DFT results

## Sc4TaN5 (I4/m)
r2SCAN results
bulk modulus: 242 GPa

## CuGe₁₂Si₁₆P₃ (P1, No. 1)
r2SCAN results
bulk modulus: 86 GPa

## BaY2Se4 (Pnma)
r2SCAN results
bulk modulus: 55 GPa

## zircon-type scandium vanadate
r2SCAN results
bulk modulus: 165 GPa
experimental value: bulk modulus 178 GPa (zircon, 300 K, high-pressure powder XRD)

## Li₂NiTiO₄ (P2/m, No. 10)
r²SCAN+U results
bulk modulus: 131 GPa

## rock-salt lead telluride (Fm3̄m, No. 225)
r²SCAN+rVV10 results
bulk modulus: 45 GPa
experimental value: bulk modulus 40.1 GPa

## Ga₂SbP (I4̄2d, No. 122)
r2SCAN results
bulk modulus: 68 GPa

## Fe₃Al₂Si₃ (P1̄, No. 2)
r2SCAN results
bulk modulus: 187 GPa
experimental value: bulk modulus 152 GPa (polycrystal, 98% dense, ultrasonic sound velocities)

## Sc4C3 (I-43d)
r2SCAN results
bulk modulus: 118 GPa
experimental value: bulk modulus 157 GPa

## Ti₃SnN (Cmcm, No. 63)
r2SCAN results
bulk modulus: 147 GPa

## Mg₂ZnO₃ (P3̄m1, No. 164)
r²SCAN+rVV10 results
bulk modulus: 178 GPa

## Ga₂SnTe (I4̄2d, No. 122)
r2SCAN results
bulk modulus: 44 GPa